Simulation summary

formula  symmetry  case  measured  method  remark  volume [Å³/atom]
orthorhombic Sn2ZrO  Cmmm  -  -  GGA-PBEsol  -  19.6
CsCl-type RbI  Pm-3m  -  RbI (Fm-3m): volume 49.21 Å³/atom (diffraction)  RPBE  -  50.7
orthorhombic RhTe2  Pnnm  -  RhTe2 (Pa-3): volume 22.27 Å³/atom (diffraction)  PET-OMat-S (machine-learned potential)  -  24.4
rutile-type FeF2  -  -  volume 12.17 Å³/atom (diffraction)  GGA-PBE  not the ground state  12.6
trigonal AgLiB2C2  P-3m1  -  -  GGA-PBE  -  8.9
rock salt PbSe  -  (110) plane strained biaxially by +1.6%  unstrained PbSe (Fm-3m): volume 28.45 Å³/atom (120 K, diffraction)  PET-OMat-S (machine-learned potential)  -  30.6
hexagonal AgCl  P63mc  -  AgCl (Fm-3m): volume 21.33 Å³/atom (diffraction)  GGA-PBE  -  27.7
WCrN2  P3m1  -  -  GGA-PBEsol  -  10.9